First-principles data

Compound	Symmetry	System	experiment	Method	Result
Pb$_3$CdSSe$_3$	Imm2	-0.5% biaxial strain in the (001) plane	-	r²SCAN+rVV10	lattice parameter along the a axis 4.082 angstrom; b 8.507 angstrom; lattice parameter c 12.29 angstrom; mass per unit volume 7.803 g cm⁻³; ⟨d$_{NN}$⟩ 2.774 angstrom; shortest Pb–neighbor distance in the first coordination shell 2.693 angstrom
Ta$_2$Se	P4/nmm	+1% biaxial strain in the (001) plane	unstrained Ta2Se (P4/nmm): a = 3.375, c = 9.832 Å	r²SCAN+D3(BJ)	lattice parameter along the a axis 3.397 angstrom; lattice parameter c 9.834 angstrom; mass per unit volume 12.90 g cm⁻³; ⟨d$_{NN}$⟩ 2.722 angstrom; shortest Se–neighbor distance in the first coordination shell 2.679 angstrom; largest Se–ligand distance in the first coordination shell 2.807 angstrom
Si3GeTe4I4	P1	-2.25% biaxial strain in the (010) plane	-	r²SCAN+D3(BJ)	lattice parameter along the a axis 7.624 angstrom; b 7.897 angstrom; lattice parameter c 7.859 angstrom; mass per unit volume 4.701 g cm⁻³; ⟨d$_{NN}$⟩ 2.445 angstrom; shortest I–neighbor distance in the first coordination shell 2.430 angstrom
Ir$_6$Zn$_3$ZrAl$_2$	Immm	+0.75% biaxial strain in the (100) plane	-	r2SCAN	lattice parameter along the a axis 4.292 angstrom; b 6.157 angstrom; lattice parameter c 12.98 angstrom; mass per unit volume 14.47 g cm⁻³; ⟨d$_{NN}$⟩ 2.611 angstrom; shortest Zr–neighbor distance in the first coordination shell 2.709 angstrom
Sc$_2$GeS$_4$	R$\bar{3}$m	-	-	r²SCAN+D3(BJ)	lattice parameter along the a axis 3.557 angstrom; lattice parameter c 43.35 angstrom; mass per unit volume 3.049 g cm⁻³; ⟨d$_{NN}$⟩ 2.432 angstrom
cubic KTaO$_3$	-	-	a = 3.99 Å (cubic perovskite), density 6.97 g/cm³ (perovskite)	PBEsol	lattice parameter along the a axis 3.985 angstrom; mass per unit volume 7.032 g cm⁻³; ⟨d$_{NN}$⟩ 2.158 angstrom; shortest O–neighbor distance in the first coordination shell 1.993 angstrom; largest O–ligand distance in the first coordination shell 1.993 angstrom
SrTe	P6$_3$/mmc	-1.2% uniaxial strain along [11-20]	unstrained SrTe (rock-salt, Fm-3m): density 4.83 g/cm³	r2SCAN	lattice parameter along the a axis 4.667 angstrom; lattice parameter c 8.130 angstrom; mass per unit volume 4.701 g cm⁻³; ⟨d$_{NN}$⟩ 3.363 angstrom; shortest Te–neighbor distance in the first coordination shell 3.363 angstrom; largest Te–ligand distance in the first coordination shell 3.372 angstrom
Sn$_2$Ge$_7$Si	Imm2	-	-	r2SCAN	lattice parameter along the a axis 4.117 angstrom; b 20.61 angstrom; lattice parameter c 5.846 angstrom; mass per unit volume 5.182 g cm⁻³; ⟨d$_{NN}$⟩ 2.486 angstrom; avg. distance from Sn to its 4 NNs 2.613 angstrom
MgB$_2$S$_4$	I4/m	-	-	r2SCAN	lattice parameter along the a axis 6.862 angstrom; lattice parameter c 5.193 angstrom; mass per unit volume 2.365 g cm⁻³; ⟨d$_{NN}$⟩ 2.021 angstrom; avg. distance from S to its 2 NNs 1.932 angstrom
HgZnSn$_2$Sb$_4$	I$\bar{4}$	at 4.5 GPa	-	r2SCAN	lattice parameter along the a axis 6.257 angstrom; lattice parameter c 12.51 angstrom; mass per unit volume 6.720 g cm⁻³; ⟨d$_{NN}$⟩ 2.643 angstrom; mean distance d$_{avg}$ of the 4 nearest atoms from the Hg site 2.727 angstrom
Sn$_2$GeSi	I2$_1$2$_1$2$_1$	-	-	r2SCAN	lattice parameter along the a axis 6.057 angstrom; b 6.063 angstrom; lattice parameter c 12.09 angstrom; mass per unit volume 5.059 g cm⁻³; ⟨d$_{NN}$⟩ 2.542 angstrom; avg. distance from Sn to its 4 NNs 2.714 angstrom
Ba$_3$Mg$_3$SbAs$_2$H$_3$	R3	-	-	r2SCAN	lattice parameter along the a axis 7.938 angstrom; lattice parameter c 15.62 angstrom; mass per unit volume 4.440 g cm⁻³; ⟨d$_{NN}$⟩ 2.296 angstrom
zincblende AlSb	-	-	a = 6.136 Å (zincblende, 298 K), density 4.218 g/cm³ (sphalerite)	r2SCAN	lattice parameter along the a axis 6.184 angstrom; mass per unit volume 4.179 g cm⁻³; ⟨d$_{NN}$⟩ 2.678 angstrom; shortest Al–neighbor distance in the first coordination shell 2.678 angstrom; largest Al–ligand distance in the first coordination shell 2.678 angstrom
AgAlTe$_2$	Pmn2$_1$	-	-	r2SCAN	lattice parameter along the a axis 4.428 angstrom; b 8.918 angstrom; lattice parameter c 6.291 angstrom; mass per unit volume 5.214 g cm⁻³; ⟨d$_{NN}$⟩ 2.615 angstrom; avg. distance from Te to its 4 NNs 2.725 angstrom
SrCuPtGe$_2$	I$\bar{4}$m2	-	-	r2SCAN	lattice parameter along the a axis 4.321 angstrom; lattice parameter c 10.33 angstrom; mass per unit volume 8.463 g cm⁻³; ⟨d$_{NN}$⟩ 2.664 angstrom
BaCa$_2$PSb	P4mm	-	-	r2SCAN	lattice parameter along the a axis 5.241 angstrom; lattice parameter c 6.993 angstrom; mass per unit volume 3.200 g cm⁻³; ⟨d$_{NN}$⟩ 2.925 angstrom
Ti$_2$Rh	I4/mmm	-2% uniaxial strain along [001]	unstrained Ti2Rh (MoSi2 type, I4/mmm): a = 3.078, c = 9.882 Å; unstrained Ti2Rh (phase not stated): density 6.76 g/cm³	r2SCAN	lattice parameter along the a axis 3.067 angstrom; lattice parameter c 9.610 angstrom; mass per unit volume 7.296 g cm⁻³; ⟨d$_{NN}$⟩ 2.669 angstrom; shortest Ti–neighbor distance in the first coordination shell 2.669 angstrom; largest Ti–ligand distance in the first coordination shell 3.249 angstrom
TiAg$_3$	P6$_3$/mmc	-1% biaxial strain in the (0001) plane	-	PBEsol	lattice parameter along the a axis 5.716 angstrom; lattice parameter c 4.649 angstrom; mass per unit volume 9.380 g cm⁻³; ⟨d$_{NN}$⟩ 2.842 angstrom; shortest Ag–neighbor distance in the first coordination shell 2.841 angstrom; largest Ag–ligand distance in the first coordination shell 2.874 angstrom
stannite Cu$_2$HgSiTe$_4$	I$\bar{4}$2m	-	a = 6.092, c = 11.831 Å (stannite, 300 K), density 6.551 g/cm³ (stannite, 300 K, X-ray)	r2SCAN	lattice parameter along the a axis 6.153 angstrom; lattice parameter c 11.84 angstrom; mass per unit volume 6.417 g cm⁻³; ⟨d$_{NN}$⟩ 2.596 angstrom
Cd2HfSnO6	R3	-3% biaxial strain in the (0001) plane	-	r2SCAN	lattice parameter along the a axis 5.369 angstrom; lattice parameter c 14.71 angstrom; mass per unit volume 8.384 g cm⁻³; ⟨d$_{NN}$⟩ 2.059 angstrom; shortest Cd–neighbor distance in the first coordination shell 2.178 angstrom; largest Cd–ligand distance in the first coordination shell 2.186 angstrom
ZnAlPSe	R3m	-	-	r2SCAN	lattice parameter along the a axis 3.921 angstrom; lattice parameter c 19.33 angstrom; mass per unit volume 3.917 g cm⁻³; ⟨d$_{NN}$⟩ 2.369 angstrom
Y$_2$NiZnSi$_2$	Pmm2	at 5 GPa	-	r2SCAN	lattice parameter along the a axis 3.957 angstrom; b 3.972 angstrom; lattice parameter c 6.904 angstrom; mass per unit volume 5.480 g cm⁻³; ⟨d$_{NN}$⟩ 2.500 angstrom; shortest Zn–neighbor distance in the first coordination shell 2.339 angstrom
beta-Y$_2$Si$_2$O$_7$	-	+0.75% biaxial strain in the (100) plane	Y2Si2O7 (C2/m): a = 6.873, b = 8.97, c = 4.718 Å (298 K, on the paper's own axes); unstrained Y2Si2O7 (β, C2/m): density 4.02 g/cm³ (theoretical (X-ray) density)	r2SCAN	lattice parameter along the a axis 6.851 angstrom; b 9.059 angstrom; lattice parameter c 4.769 angstrom; mass per unit volume 3.972 g cm⁻³; ⟨d$_{NN}$⟩ 1.744 angstrom; shortest O–neighbor distance in the first coordination shell 1.625 angstrom
BaCaTe$_2$	R$\bar{3}$m	-	-	r2SCAN	lattice parameter along the a axis 4.750 angstrom; lattice parameter c 23.36 angstrom; mass per unit volume 4.722 g cm⁻³; ⟨d$_{NN}$⟩ 3.310 angstrom
brownmillerite Sr$_2$In$_2$O$_5$	Ima2	+2.4% biaxial strain in the (100) plane	Sr2In2O5 (Ima2): a = 15.84, b = 6.049, c = 5.81 Å (diffraction, on the paper's own axes)	r2SCAN	lattice parameter along the a axis 15.48 angstrom; b 6.213 angstrom; lattice parameter c 5.977 angstrom; mass per unit volume 5.601 g cm⁻³; ⟨d$_{NN}$⟩ 2.182 angstrom; shortest In–neighbor distance in the first coordination shell 2.029 angstrom
CsCO$_3$	R$\bar{3}$c	-	-	r2SCAN	lattice parameter along the a axis 5.992 angstrom; mass per unit volume 2.702 g cm⁻³; ⟨d$_{NN}$⟩ 1.635 angstrom
Hf$_3$ZrSe$_8$	P$\bar{3}$m1	-	-	r²SCAN+rVV10	lattice parameter along the a axis 3.761 angstrom; lattice parameter c 24.80 angstrom; mass per unit volume 6.880 g cm⁻³; ⟨d$_{NN}$⟩ 2.674 angstrom
δ-Al$_3$Ni$_2$	-	-2% uniaxial strain along [11-20]	unstrained Al3Ni2 (P-3m1): density 4.9 g/cm³; unstrained Al3Ni2 (D5_13, P-3m1): a = 4.036, c = 4.897 Å	r2SCAN	lattice parameter along the a axis 4.006 angstrom; lattice parameter c 4.877 angstrom; mass per unit volume 4.925 g cm⁻³; ⟨d$_{NN}$⟩ 2.408 angstrom; shortest Ni–neighbor distance in the first coordination shell 2.394 angstrom; largest Ni–ligand distance in the first coordination shell 2.740 angstrom
Y$_3$PtAg$_2$	P4/mmm	-	-	r2SCAN	lattice parameter along the a axis 3.558 angstrom; lattice parameter c 10.84 angstrom; mass per unit volume 8.199 g cm⁻³; ⟨d$_{NN}$⟩ 3.069 angstrom; avg. distance from Pt to its 8 NNs 3.023 angstrom
GaAl$_2$BN$_4$	Pm	-	-	r2SCAN	lattice parameter along the a axis 4.243 angstrom; b 2.981 angstrom; lattice parameter c 5.968 angstrom; mass per unit volume 4.191 g cm⁻³; ⟨d$_{NN}$⟩ 1.743 angstrom; ∠(a, c) of the conventional cell 90.03 degrees
Na$_3$Li$_3$TePo$_2$	Imm2	+2.25% uniaxial strain along [001]	-	r2SCAN	lattice parameter along the a axis 4.973 angstrom; b 14.90 angstrom; lattice parameter c 7.230 angstrom; mass per unit volume 3.938 g cm⁻³; ⟨d$_{NN}$⟩ 3.045 angstrom; shortest Na–neighbor distance in the first coordination shell 3.037 angstrom
Mn3GaC	Pm-3m	-	a = 3.898 Å (cubic perovskite, X-ray diffraction)	r2SCAN	lattice parameter along the a axis 3.973 angstrom; mass per unit volume 6.531 g cm⁻³; ⟨d$_{NN}$⟩ 2.151 angstrom; avg. distance from Ga to its 12 NNs 2.809 angstrom